Within PET-MAD-S 1.6 (machine-learned potential), Na2AuP (Cmcm) is found to have a volume per atom of 21.5 Å^3/atom.
Within GGA-PBE, NaLiCl2 (R-3m) is found to have a volume per atom of 20.0 Å^3/atom.
2H-gallium antimonide (-0.5% (0001) biaxial strain) was studied in vdW-DF-C09, where its volume per atom equals 29.1 Å^3/atom.
Within GFN1-xTB (tight binding), PtSe (F-43m) is found to have a volume per atom of 23.6 Å^3/atom.
Within MACE-MPA-0 (machine-learned potential), B2 NiTi is found to have a volume per atom of 13.7 Å^3/atom. As measured, NiTi (P21/m) has a volume of 13.70 Å³/atom (diffraction).
Ta2Nb2VN5 (C2/m) (at 6 GPa) was studied in GGA-PBE, where its volume per atom equals 10.4 Å^3/atom.
InGaSe2 (P-6m2) was studied in PBE+D3(BJ), where its volume per atom equals 26.9 Å^3/atom.
Within PET-OMat-S (machine-learned potential), InB4N4P (R3m) is found to have a volume per atom of 8.7 Å^3/atom.
MgPbO3 (R3c) (at 5 GPa) was studied in PET-OMAD-S+D3(BJ) (machine-learned potential), where its volume per atom equals 11.5 Å^3/atom.
SrAl2TiO6 (R32) was studied in GGA-PBEsol, where its volume per atom equals 10.0 Å^3/atom.
LiLa4CuO8 (Cmmm) was studied in vdW-DF-cx, where its volume per atom equals 13.0 Å^3/atom. When it is measured, the volume is 12.96 Å³/atom (diffraction).
Within GGA-PBE, HfZrW4 (F-43m) is found to have a volume per atom of 18.6 Å^3/atom.
Within MACE-MPA-0 (machine-learned potential), Zr2GeSiO8 (I-4) (under uniaxial strain of -2.4% in the [001] direction) is found to have a volume per atom of 10.5 Å^3/atom.
ZnSnN2 (P-6m2) was studied in PBE+D3(BJ), where its volume per atom equals 14.9 Å^3/atom.
Fe8Co7Ni (P4/mmm) (-3% (001) biaxial strain) was studied in GGA-PBE, where its volume per atom equals 11.3 Å^3/atom.
Within GGA-PBEsol, TaTi3Zn2Si2 (Cmcm) is found to have a volume per atom of 14.6 Å^3/atom.